Calculated properties

SnSiO4 [Cmmm], -2% biaxial strain in the (001) plane
functional: DFT (PBEsol)
static dielectric constant ε_0: 13

Al2InGaO6 [P-6m2, #187]
functional: DFT (PBE)
remark: doubtful
direction-averaged hole mass m_h (harmonic mean): 1.855 m_0

cadmium metastannate [R32, #155], in the unit cell of ZnSnO3
functional: DFT (PBE)
calculated E_g^dir: 1.079 eV
measured: unstrained CdSnO3 (Pnma): optical gap = 3.0 eV (at an unstated temperature)

TiTaRuCu [F-43m, #216], biaxially strained by -0.8% in the (001) plane
functional: PET-OMAD-S (machine-learned potential)
average volume per atom: 15 Å^3/atom

CdZn4S4Se [R3m, #160], -1.2% uniaxial strain parallel to [11-20]
functional: DFT (PBEsol)
total energy per atom referenced to zero strain: 0.829 meV/atom
longitudinal stress in uniaxial tension (+) or compression (−): -0.955 GPa

SnZnS2 [P4/mmm, #123]
functional: rSCAN
remark: doubtful: it includes the strain energy of another functional's geometry
E_f: 0.0 eV/atom

Hg4S2SeTe [R3m]
functional: Stillinger-Weber (force field)
arithmetic mean of the Voigt and Reuss shear moduli: 17.91 GPa
Hill Young's modulus E_H: 48.42 GPa
elastic constant C11: 77.49 GPa
elastic constant C12: 42.11 GPa
elastic constant C13: 41.09 GPa
elastic constant C33: 88.00 GPa

Mg2CaSn2S5 [I4/mmm, #139]
functional: SevenNet-0 (machine-learned potential)
average volume per atom: 22 Å^3/atom

TaNbO5 [Cm]
functional: DFT (PBE)
average volume per atom: 14 Å^3/atom

Ba3Ti2SnO9 [Cmmm]
functional: DFT (r2SCAN)
remark: doubtful
electron effective mass m*: 2.18 m_0

TiTaNbRu9 [P4mm, #99]
functional: MACE-MPA-0 (machine-learned potential)
average volume per atom: 15 Å^3/atom

InB3P4 [P-43m, #215], +1.6% uniaxial strain parallel to [111]
functional: DFT (PBE)
a-axis lattice constant: 4.947 Å
mass density: 3.720 g/cc
mean nearest-neighbour (NN) spacing: 2.107 Å
minimum first-shell distance around In: 2.368 Å
distance from In to its farthest first-shell neighbor: 2.372 Å
average lateral strain: -0.306 %